DFT results

formula & symmetry & case & functional & remark & result & expt. \\
\hline
Be2FrBO3F2 & R32, #155 & -1% biaxial strain in the (0001) plane & DD-r²SCANH & - & calculated Eg (direct) 9.895 eV & - \\
GaInY2Se & Cm, #8 & - & hybrid DFT (HSE06) & - & density of states within about 0.4 eV of the Fermi energy 0.185 states/eV per atom; mixing energy relative to Y2Ga2Se and Y2In2Se in the R-3m structure 12.42 meV per atom & - \\
HfScMg & P3m1, #156 & - & HSE12 & - & Debye temperature ΘD from the average sound velocity 321.3 K & - \\
LiBiSSe & R3m & - & DFT (LDA) & - & calculated Eg (direct) 1.107 eV & - \\
InCuMgS3 & Cm, #8 & - & MACE-MPA-0 (machine-learned potential) & - & Hill shear modulus 21.61 GPa; aggregate Young's modulus Y (VRH) 57.76 GPa; maximum phonon frequency at Γ (simulation cell) 339.1 1/cm; polycrystalline Poisson's ratio ν (Hill average) 0.337; vL (polycrystal) 4.874 km/s; vt (polycrystal) 2.419 km/s & - \\
K2GeBr4 & C2/m, #12 & - & DFT (PBEsol) & - & vt (polycrystal) 1.629 km/s; Debye temperature ΘD from the average sound velocity 171.7 K & - \\
CuZn2As & Fm-3m, #225 & - & PET-OMat-S (machine-learned potential) & without LO-TO splitting & maximum zone-center phonon frequency (no LO-TO splitting) 114 1/cm & - \\
Rh3P3I5F & P31m, #157 & - & PET-MAD-S 1.6+D3(BJ) (machine-learned potential) & - & elastic stiffness coefficient c44 6.69 GPa; polycrystalline Poisson's ratio ν (Hill average) 0.319 & - \\
SnInAlSrO6 & R3, #146 & - & Hartree-Fock & doubtful: it includes the strain energy of another functional's geometry & mixing energy relative to SrIn2SnO6 and SrAl2SnO6 in the R-3 structure 33.80 meV per atom & - \\
ordered Sn0.5Ge0.25Si0.25 & C2, #5 & - & LAK & - & cell volume per atom 29.2 Å³ per atom & - \\
Cu3Ni2Ba & P6/mmm, #191 & - & PET-OMat-S (machine-learned potential) & - & elastic stiffness coefficient c44 50.11 GPa; polycrystalline Poisson's ratio ν (Hill average) 0.323; vL (polycrystal) 4.171 km/s; vt (polycrystal) 2.135 km/s; Debye temperature ΘD from the average sound velocity 282.1 K & - \\
Sn2Ge7Si & Imm2 & - & PET-OMAD-S (machine-learned potential) & - & Hill shear modulus 32.30 GPa; aggregate Young's modulus Y (VRH) 81.91 GPa; polycrystalline Poisson's ratio ν (Hill average) 0.268; calculated Vickers hardness (empirical relation) 4.878 GPa; vL (polycrystal) 4.421 km/s; vt (polycrystal) 2.490 km/s & - \\
Zr3VC2N2 & R-3m & - & DFT (PBEsol) & not the ground state; doubtful & formation energy -1.18 eV/atom & - \\
zinc-blende indium monoantimonide & - & +3.6% uniaxial strain along [110], other dimensions held & DFT (LDA) & without LO-TO splitting & maximum zone-center phonon frequency (no LO-TO splitting) 172 1/cm & unstrained InSb (zincblende, F-43m): highest zone-centre phonon 179.6 cm⁻¹ (300 K, polarized micro-Raman) \\
Ga4HgP4Se & R3m, #160 & - & DFT (r2SCAN) & - & min. optical phonon freq. at Γ (imag. as negative) 23.71 1/cm & - \\
NiHfSc & P4/nmm, #129 & - & hybrid DFT (HSE06) & - & calculated band gap 0.00 eV & - \\
Al8Au3Pt & Pm-3m, #221 & - & rMS-RPBEl & - & cell volume per atom 18.1 Å³ per atom & - \\
ordered K0.5Na0.5MgAs & P4mm, #99 & - & PET-OMAD-S (machine-learned potential) & - & cell volume per atom 24.7 Å³ per atom & - \\
Mg2Zn4Se5Te & P3m1 & - & hybrid DFT (HSE06) & - & cell volume per atom 25.2 Å³ per atom & - \\
thallium bismuth diselenide & R3m, #160 & - & hybrid DFT (HSE06) & - & calculated band gap 0.85 eV & - \\
PbFe3 & P6_3/mmc, #194 & - & hybrid DFT (HSE06) & - & magnetic moment 2.21 μB/atom & - \\
cubic perovskite caesium magnesium chloride & Pm-3m, #221 & - & DFT (PBEsol) & - & cell volume per atom 25.5 Å³ per atom & - \\
Ga4PtAu3 & P4/mmm, #123 & - & r²SCAN+SOC & - & formation energy -0.12 eV/atom & - \\
Ru4LaCaP4 & Cmmm, #65 & - & DFT (r2SCAN) & - & average nearest-neighbor distance around La (CN = 16) 3.284 Å & - \\
Ga7P3Bi2Sb2 & R3m, #160 & - & DFT (r2SCAN) & - & min. optical phonon freq. at Γ (imag. as negative) 25.60 1/cm & - \\
MnRh & Pm-3m & +0.8% biaxial strain in the (110) plane & HSEsol & - & magnetic moment 2.36 μB/atom & - \\
CsKPdI3Cl & Pm & - & HISS & - & K0 9 GPa & - \\
CoSrF6 & R-3m, #166 & +0.75% uniaxial strain along [1-100] & hybrid DFT (HSE06) & doubtful: a missing or small moment may come from starting with too little spin, or none & calculated band gap 3.07 eV & - \\
γ'-molybdenum monocarbide & P6_3/mmc, #194 & at 8 GPa & DFT (PBEsol) & - & min. optical phonon freq. at Γ (imag. as negative) 155.5 1/cm & - \\
CaRb2Br2I2 & I4/mmm, #139 & - & DFT (PBEsol) & - & me* 0.32 m_e & - \\
HfNb2TaC4 & P3m1, #156 & - & PET-OMat-S (machine-learned potential) & doubtful: the cell is unstable against strain in DFT & elastic stiffness coefficient c11 261.4 GPa; elastic stiffness coefficient c12 278.5 GPa; elastic stiffness coefficient c13 101.3 GPa; elastic stiffness coefficient c33 239.4 GPa; elastic stiffness coefficient c44 89.67 GPa & - \\
K3SbS2Se2 & Fmm2, #42 & - & WC & doubtful & me* 0.46 m_e & - \\